## MnNiCu2 (I4/mmm)
SevenNet-0 (machine-learned potential) results
C44: 57.44 GPa
Poisson's ratio νH in the Hill approximation: 0.349
aggregate compressional wave velocity VP: 4.755 km s⁻¹
transverse sound velocity vt of the polycrystalline aggregate: 2.292 km s⁻¹
θD^el: 333.8 K

## Cd3N2 (P63/mmc)
PBEsol results
formation energy from the elements: 0.52 eV atom⁻¹
expt.: Cd3N2 (Sc2O3 type, Ia-3): formation enthalpy = 38.6 kcal/mol (298 K)

## monoclinic BeMg2S3 (Cc, No. 9), shear strain of +4.5% between the [010] and [001] directions
r2SCAN results
lowest zone-centre optic mode frequency (negative when imaginary): 99.21 cm^-1
mean electronic dielectric constant ε∞: 4.163
long-wavelength refractive index n∞ averaged over polarisation directions: 2.040

## Nb3MoRu2 (P4/mmm)
HSE06 results
remark: without LO-TO splitting
highest-frequency Γ mode without LO–TO splitting: 266 cm^-1

## tetragonal Au2La4O (I4/mmm, No. 139)
MACE-MPA-0 (machine-learned potential) results
bulk modulus B: 71 GPa

## rhombohedral In2Zn3O6 (R3m, No. 160), under biaxial strain of +3% in the (0001) plane
r2SCAN results
remark: without LO-TO splitting
highest-frequency Γ mode without LO–TO splitting: 623 cm^-1

## Y2C3N6 (C2/m), -4.5% biaxial strain in the (001) plane
HSE06 results
calculated Eg^dir: 3.650 eV
E_strained − E_unstrained: 29.86 meV per atom
mean in-plane stress σ∥ (positive = tensile): -8.976 GPa

## monoclinic ordered LaTe0.25Se0.75At (Cm, No. 8)
r²SCAN+D3(BJ) results
calculated Eg^dir: 2.497 eV

## tetragonal ZnBeO2 (I-42d, No. 122), under biaxial strain of +0.5% in the (100) plane
r2SCAN results
calculated Eg^dir: 3.344 eV

## Zr3MoAu2 (P4/mmm)
PET-OMat-S (machine-learned potential) results
C44: 36.05 GPa
Poisson's ratio νH in the Hill approximation: 0.375
aggregate compressional wave velocity VP: 4.084 km s⁻¹
transverse sound velocity vt of the polycrystalline aggregate: 1.824 km s⁻¹
θD^el: 227.0 K

## monoclinic Nb2MgO6 (C2/m, No. 12)
HSE06 results
calculated band gap Eg: 5.61 eV
expt.: Nb2MgO6 (Pbcn): optical gap = 4.2 eV (single crystal, 15 K, optical absorption edge)

## HfNbN2 (P-3m1)
r2SCAN results
basal-plane ρe-ph at 300 K: 66.38 micro-ohm cm
phonon-limited resistivity along the c axis at 300 K: 62.97 micro-ohm cm
electron-phonon mass enhancement parameter λ: 0.359
electron mean free path λ (300 K): 5.013 nm

## Y6O (P-31m)
WC results
remark: doubtful: it includes the strain energy of another functional's geometry
formation energy from the elements: -0.83 eV atom⁻¹

## monoclinic Zn3SSeTe (Cm, No. 8), shear strain of +3.38% between the [001] and [010] directions
PBEsol results
remark: doubtful
mean electronic dielectric constant ε∞: 7.663
long-wavelength refractive index n∞ averaged over polarisation directions: 2.768

## V2CAl (R-3m)
SevenNet-0 (machine-learned potential) results
volume: 12.1 A^3/atom

## orthorhombic ordered Ba2Al0.5Ga1.5O5 (Fmm2, No. 42)
HSE06 results
calculated Eg^dir: 2.475 eV

## fluorite CaF2, shear strain of +1.12% between the [110] and [001] directions
SevenNet-l3i5 (machine-learned potential) results
lowest zone-centre optic mode frequency (negative when imaginary): 211.3 cm^-1

## cubic In3HfN4 (Pm-3m, No. 221)
SCAN+rVV10 results
calculated band gap Eg: 0.00 eV

## IrPtSn4 (P4/mmm), +1.6% biaxial strain in the (001) plane
r2SCAN results
remark: without LO-TO splitting
highest-frequency Γ mode without LO–TO splitting: 193 cm^-1

## hexagonal NbAs2 (P6_422, No. 181)
HSE06 results
calculated band gap Eg: 0.00 eV
expt.: NbAs2 (C2/m): band gap = 0 eV (a metal, no gap)

## cubic NiScAs (F-43m, No. 216), constrained to the ScPdAs lattice
PBEsol results
lowest zone-centre optic mode frequency (negative when imaginary): 154.3 cm^-1

## Ag2HgSnS4 (I-42m)
LDA results
largest normal-mode wavenumber at the simulation cell's Brillouin-zone center: 328.6 cm^-1

## trigonal Fe2BaO6 (P-31m, No. 162)
PBEsol+DMFT results
remark: not the ground state
maximum long-time d-shell magnetic moment in the paramagnetic phase: 2.802 μB
largest instantaneous d-shell magnetic moment: 3.075 μB

## orthorhombic ordered YIn1.5Al1.5 (Pmmm, No. 47)
PBEsol results
density of electronic states g(E) within roughly 0.2 eV on either side of the Fermi level: 0.426 states/eV per atom
isotropic shear modulus μ (Hill approximation): 46.71 GPa
E_Hill: 114.7 GPa
Poisson's ratio νH in the Hill approximation: 0.227
aggregate compressional wave velocity VP: 4.741 km s⁻¹
transverse sound velocity vt of the polycrystalline aggregate: 2.816 km s⁻¹